Computed values

Calculations on the (100) surface of monoclinic gallium(III) oxide (12.1 Å film) with PBE+D3 (remark: doubtful: it includes the strain energy of another functional's geometry) yield a surface energy of 0.8 J/m². Calculations on tetragonal ordered Mg<sub>0.5</sub>Zn<sub>0.5</sub>O (P4/mmm) with HSE06@PBE yield a calculated band gap of 3.5 eV. Experiment gives Mg0.5Zn0.5O (alloy, P63mc) a band gap of 4.5 eV (film). Calculations on chalcopyrite silver aluminium selenide with WC yield a calculated band gap of 1.0 eV. In experiments on it, the band gap is 2.7 eV (powder, diffuse reflectance). Calculations on the (11-20) surface of rhombohedral CdSnSb<sub>2</sub> (R3m) (9.3 Å film) with PBE (remark: doubtful: it includes the strain energy of another functional's geometry) yield a surface energy of 0.3 J/m². With optB88-vdW, we obtain for a 2D sheet of trigonal HfSn<sub>3</sub>Se<sub>8</sub> (P-3m1) (1 layer) an ionization potential of 6.2 eV. With PBE, we obtain for the (101) surface of tetragonal ordered Al<sub>0.5</sub>In<sub>0.5</sub> (P4/mmm) (5.1 Å film) a mean distance to the nearest neighbour of 2.973 Å, a distance between the film's outermost nuclei of 2.978 Å and a shortest distance between two atoms of 2.805 Å. Calculations on the (100) surface of θ-aluminum oxide (C2/m) (5.8 Å film) with PBE+D3(BJ) yield an ionization potential of 7.0 eV. Calculations on a neutral tellurium-on-selenium antisite defect (Te<sub>Se</sub>) (next to 3 Bi and 3 Sb) in a sheet of Bi<sub>2</sub>Sb<sub>2</sub>Se<sub>3</sub>Te<sub>3</sub> (20-atom cell) with HSE06@PBE yield a calculated widest gap near the Fermi level of 1.246 eV and a calculated gap between filled and empty levels of 1.246 eV. With PBE, we obtain for HfZrSi2 (P21/m) a shortest distance between two atoms of 2.472 Å. Calculations on rhombohedral ordered Ge<sub>0.125</sub>Si<sub>0.875</sub> (R3m) with r2SCANh yield a calculated widest gap near the Fermi level of 1.195 eV and a calculated gap between filled and empty levels of 1.195 eV. With PBE, we obtain for the (010) surface of orthorhombic TaNbW<sub>2</sub>Si<sub>8</sub> (Cmm2) (8.0 Å film) a density of states within about 0.2 eV of the Fermi level of 0.499 states/eV per atom. With LDA, we obtain for orthorhombic RhCo<sub>2</sub> (Immm) a density of states within about 0.2 eV of the Fermi level of 1.455 states/eV per atom, a mean Fermi velocity of 2.800 10⁵ m/s, a spin polarisation near the Fermi level of -38.54 % and a largest spin moment on one atom of 1.821 μB. Calculations on a neutral O vacancy (site 2 of 6) in MgZn2O3 (P3m1) (36-atom cell, from the pure elements) with LDA (remark: doubtful: it includes the strain energy of another functional's geometry) yield a formation energy of 4.8 eV. Calculations on the (100) surface of tetragonal LaRhSi<sub>3</sub> (I4mm) (6.4 Å film) with PBE yield a calculated band gap of 0.0 eV. When bulk LaRhSi3 (tI10 (BaNiSn3 type), I4mm) is measured, the band gap is 0 eV (a metal, no gap). With PET-MAD-S 1.6 (machine-learned potential), we obtain for Mg6SeSTe4 (C2/m) a formation energy of -1.1 eV per atom. Calculations on a hafnium atom occupying a tantalum lattice site (Hf<sub>Ta</sub>) in M'-yttrium tantalate (P2/c) (1 in 4) with PBEsol yield a lattice constant a of 5.130 Å, a lattice constant b of 5.399 Å, a lattice constant c of 5.286 Å, a mean distance from the doped site to its 6 nearest neighbours of 2.094 Å and a change in volume per atom of 0.205 %.